DFT results

TbAuCu4 (F-43m)
functional: DFT-r2SCAN
volume: 14.7 Å³/atom

Ti4NbN4 (I4/m)
functional: DFT-HSE06
calculated energy band gap: 0.00 eV

C₈H₈O₂Te₂ (P1̄), under biaxial strain of +1% in the (001) plane
functional: HSE06+D3
d_max from Te to its first coordination shell: 2.123 angstrom

CsBe₄Sb₃ (P4/mmm), keeping the CsBe₄As₃ lattice
functional: r²SCAN+D4
density of electronic states g(E) within roughly 0.2 eV on either side of the Fermi level: 0.051 states/eV per atom

TiTa5Ge3 (R3), -0.8% biaxial strain in the (0001) plane
functional: DFT-PBEsol
volume: 17.4 Å³/atom

alpha-quartz SiO₂ (P3₂21), [0001], [112̄0] shear strain component = +1.5%
functional: DFT-r2SCAN
remark: doubtful
mh* (harmonic average over directions): 3.597 m0

Pb₃AsO₄F₃ (P1)
functional: vdW-DF-C09
me*: 1.28 m0

N₂O (Pnma)
functional: mTASK
remark: doubtful: the result may have an error that comes from the set-up or the analysis
me*: 6.10 m0

Ni₅GaP (P4/mmm)
functional: r²SCAN+SOC
density of electronic states g(E) within roughly 0.2 eV on either side of the Fermi level: 0.171 states/eV per atom

ZrCu₄Cd (F4̄3m)
functional: PET-OMat-S (machine-learned potential)
volume: 14.6 Å³/atom

Sn₈Ge₇Si (P3m1)
functional: DFT-HSE06
calculated energy band gap: 0.00 eV

PbBi2O6 (P-31m)
functional: DFT-HSE06
me*: 0.37 m0

4H-ZnS, P63mc before relaxation
functional: optPBE-vdW
volume: 20.4 Å³/atom
expt.: volume 19.81 Å³/atom (4-layer polytype, diffraction)

AgMnInTe₃ (Cm), spin-parallel state
functional: DFT-HSE06
largest atomic spin magnetic moment: 4.406 μ_B

Ca₄SiGeO₈ (Cmmm)
functional: DFT-r2SCAN
volume: 11.2 Å³/atom

AgCNSe (Pnnm), keeping the AgCNS lattice
functional: DFT-r2SCAN
strong-absorption edge at α = 10 × 10⁴ cm⁻¹: 3.304 eV
reflectance at 589 nm: 16.10 %
optical constant n at 589 nm: 2.340
Im(ñ) at 589 nm: 0.000
optical constant n at 193 nm: 1.772
Im(ñ) at 193 nm: 0.853

HfTa2W8 (C2/m)
functional: DFT-HSE06
ΔHf: -0.01 eV per atom

Ti₂CoPt₂CuAl₂ (P4̄m2)
functional: PET-OMat-S (machine-learned potential)
remark: not the ground state
lowest zone-center optical phonon frequency (negative if imaginary): 42.03 cm-1

DyCuNiGe₂ (I4̄m2), -4.5% [100] uniaxial strain
functional: rMS-RPBEl
magnetization M: 0.95 μ_B/atom

CdZn₃SeTe₃ (Amm2)
functional: DFT-r2SCAN
density ρ: 5.572 g/cc
⟨dNN⟩: 2.609 angstrom
a-axis length: 4.320 angstrom
unit-cell parameter b: 8.668 angstrom
c lattice constant: 12.26 angstrom
avg. NN distance at the Cd site (4 neighbors): 2.751 angstrom

PtPd₄Cu₃ (Pmmm), keeping the PtAu₄Cu₃ lattice
functional: r²SCAN+SOC
density of electronic states g(E) within roughly 0.2 eV on either side of the Fermi level: 0.855 states/eV per atom

LaY₂Lu₃O₉ (Cm)
functional: DFT-HSE06
ΔHf: -3.65 eV per atom

RhPdAs (P-62m), +2% uniaxial strain along [0001], other dimensions held
functional: r²SCAN-L
density of electronic states g(E) within roughly 0.2 eV on either side of the Fermi level: 0.292 states/eV per atom

Ca₂Pt₂GaSn₃ (Cm)
functional: r²SCAN+SOC
remark: doubtful: it includes the strain energy of another functional's geometry
ΔHf: -0.78 eV per atom